Computed values

At the PET-OMat-S (machine-learned potential) level, WNbSi₂ [R3̄m] shows a K_0 of 161 GPa.
According to GFN1-xTB (tight binding), C₃GeSi₆ [R3m] has a K_0 of 118 GPa.
At the DFT-r2SCAN level, Heusler MnCo2Si [Fm-3m] shows a K_0 of 237 GPa.
According to DFT (LDA), RbPbBr3 [Pm-3m] (at 2 GPa) has a K_0 of 34 GPa.
At the DFT (LDA) level, fcc cobalt metal shows a K_0 of 261 GPa. Measurements on Co (Fm-3m) find a bulk modulus of 187 GPa (fcc).
According to DFT-PBEsol, AgCu₂N [P4/mmm] has a K_0 of 115 GPa.
At the PET-MAD-S 1.6 (machine-learned potential) level, ZrNbN₂ [Fd3̄m] shows a K_0 of 230 GPa.
According to SevenNet-0 (machine-learned potential), TiWO₅ [Pmm2] has a K_0 of 151 GPa.
At the rigid-ion Morse (force field) level, BaCaZr2O6 [P4/mmm] shows a K_0 of 182 GPa.
At the DFT-PBE level, In₂AlP₂As [P3m1] (on the lattice of Ga2AlP2As) shows a K_0 of 116 GPa.
According to DFT-r2SCAN, Lu₃InN₄ [I4/mmm] has a K_0 of 184 GPa.
According to DFT-PBE, Zn₂SeTe [P3m1] has a K_0 of 45 GPa.
At the PET-OMat-S (machine-learned potential) level, ZnGePAs [R3m] shows a K_0 of 59 GPa.
At the GFN1-xTB (tight binding) level, rock salt gallium monoarsenide shows a K_0 of 68 GPa. In the lab, GaAs (zincblende, F-43m) shows a bulk modulus of 75.4 GPa.
According to PET-MAD-S 1.6 (machine-learned potential), Ti₂Zn [I4/mmm] (on the lattice of Hf2Zn) has a K_0 of 56 GPa.
At the PET-OMAD-S (machine-learned potential) level, CdHgZn₆S₈ [P3m1] shows a K_0 of 70 GPa.
According to PET-OMat-S (machine-learned potential), CoAgAl [P3m1] has a K_0 of 110 GPa.
According to DFT (LDA), MnAu [Pm3̄m] (remark: not the ground state) has a K_0 of 155 GPa.
According to MACE-MPA-0 (machine-learned potential), GdAuSn [F4̄3m] has a K_0 of 87 GPa.
According to DFT-PBEsol, L21 VMn₂Al (remark: doubtful) has a K_0 of 208 GPa.
According to DFT-PBE, CaF2-type PtGa₂ has a K_0 of 111 GPa.
At the MACE-MPA-0 (machine-learned potential) level, Zn₂HgSeTe₂ [I4̄m2] (on the lattice of Cd2HgSeTe2) shows a K_0 of 24 GPa.
At the r2SCAN+D3(BJ)-ATM level, ZnCl2 [R-3m] shows a K_0 of 26 GPa. Measurements on ZnCl2 (distorted CdI2 type) find a bulk modulus of 45 GPa (high-pressure form).
According to PET-OMAD-S+D3(BJ) (machine-learned potential), Sn₄S₅Se₃ [Cm] has a K_0 of 43 GPa.
According to DFT-PBE, rhodochrosite (manganous carbonate) [R3̄c] has a K_0 of 97 GPa. Experiment gives MnCO3 (R-3c) a bulk modulus of 108 GPa (compression equation of state).
According to PET-OMat-S (machine-learned potential), MnCoPtNi [Pmmm] has a K_0 of 119 GPa.
At the PET-OMat-S (machine-learned potential) level, Ta₂NbMo₂C₅ [I4/mmm] shows a K_0 of 306 GPa.
At the DFT-PBE level, CoPtAl₂ [Fm3̄m] shows a K_0 of 175 GPa.
According to PET-OMat-S (machine-learned potential), In₈N₅P₃ [P3m1] has a K_0 of 84 GPa.
According to MACE-MPA-0 (machine-learned potential), CoRu₃Ge₂Si₂ [Pm] has a K_0 of 182 GPa.
According to GFN1-xTB (tight binding), GaAl₄As₅ [Cm] has a K_0 of 65 GPa.
According to MACE-MPA-0 (machine-learned potential), Cd₂Bi₂O₇ [Fd3̄m] has a K_0 of 103 GPa.